DFT results

Within DFT-PBEsol, GaAlCO (space group P3m1) (at 15 GPa) is found to have a mean atomic volume of 11.0 A^3/atom.
Within PBE+U, Li8HfO6 (space group R-3) is found to have a calculated smallest valence-to-conduction band gap at the same k-point of 5.775 eV.
Within MACE-MPA-0+D3(BJ) (machine-learned potential), SrPbZr2O6 (space group Pmm2) (under uniaxial strain of -2.4% in the [010] direction) is found to have a mean atomic volume of 14.7 A^3/atom.
Experimentally, TiNiGe (NiTiSi type, Pnma) at ambient pressure has a density of 7.11 g/cm³ (293 K, X-ray density, X-ray diffraction). Experimentally, TiNiGe (Pnma) has a = 6.244, b = 3.747, c = 7.147 Å (powder, experimental cell quoted from ICSD 53862, on the paper's own axes). Within DFT-PBEsol, TiNiGe (space group Pnma) (at 6 GPa) is found to have a cell parameter a of 6.098 Å, a lattice constant b of 3.668 Å, a lattice parameter c of 7.009 Å, a density ρ of 7.593 g/cm^3, a mean distance to the closest neighbouring atom of 2.398 Å and a shortest Ni nearest-neighbour distance of 2.319 Å.
In the lab, PbCl2 (Pnma) shows a volume of 25.91 Å³/atom (diffraction). PbCl2 (space group P42/mnm) was studied in DFT-PBE, where its mean atomic volume equals 34.5 A^3/atom.
zinc-blende ZnS (space group F-43m) was studied in rev-vdW-DF2 (remark: doubtful: it includes the strain energy of another functional's geometry), where its total energy with respect to the P63mc structure (form 1) equals -1.01 meV/atom.
A two-dimensional (2D) nanosheet of CaCdCl4 was studied in DFT-r2SCAN, where its EA equals 3.52 eV.
Within PBE+D3, MgHg2ZnS4 (space group P3m1) (remark: doubtful: it includes the strain energy of another functional's geometry) is found to have a ΔHf of -0.86 eV/atom.